Simulation summary

crystal; space group; system; theory; result; experiment
FePd; P63/mmc; +2% biaxial strain in the (0001) plane; DFT (LDA); "DOS near E_F (about ±0.2 eV) 0.824 states/eV per atom; Fermi-surface average of v_F 3.496 10⁵ m/s; spin polarization around the Fermi energy -62.66 %; highest spin magnetic moment among all atomic sites 2.792 μ_B"; unstrained FePd (CuAu (L1_0) type, ordered, P4/mmm): ordered moment = 2.9 μB (for Fe, extrapolated to 0 K, neutron diffraction and magnetization)
B2 AlNi; Pm-3m, #221; -; DFT (LDA); "DOS near E_F (about ±0.2 eV) 0.390 states/eV per atom; Fermi-surface average of v_F 7.717 10⁵ m/s; arithmetic mean of the Voigt and Reuss shear moduli 83.09 GPa; E_VRH 216.9 GPa; stiffness matrix element C11 240.0 GPa; stiffness matrix element C12 158.2 GPa"; shear modulus = 76 GPa, Young's modulus = 195 GPa (single crystal, scanning acoustic microscopy and depth-sensing indentation), C11 = 212 GPa (B2, single crystal, 298 K), C12 = 137 GPa
orthorhombic Cu2PtCo; Cmmm, #65; -; RPBE; "DOS near E_F (about ±0.2 eV) 1.059 states/eV per atom; Fermi-surface average of v_F 2.821 10⁵ m/s; spin polarization around the Fermi energy -69.76 %; highest spin magnetic moment among all atomic sites 1.846 μ_B"; -
tetragonal Cu4CdO5; I-4m2, #119; -; DFT-r2SCAN; DOS near E_F (about ±0.2 eV) 0.986 states/eV per atom; -
monoclinic MoTaS4; Pm, #6; -; optB88-vdW; DOS near E_F (about ±0.2 eV) 0.441 states/eV per atom; -
Nb6CdIn; Pm-3; -; DFT-PBEsol; DOS near E_F (about ±0.2 eV) 1.521 states/eV per atom; -
tetragonal Sn2CuAg; P4mm, #99; -; rev-vdW-DF2; "DOS near E_F (about ±0.2 eV) 0.444 states/eV per atom; Fermi-surface average of v_F 8.761 10⁵ m/s"; -
hexagonal Hf3C2; P6_3/mmc, #194; -; rVV10; DOS near E_F (about ±0.2 eV) 0.278 states/eV per atom; -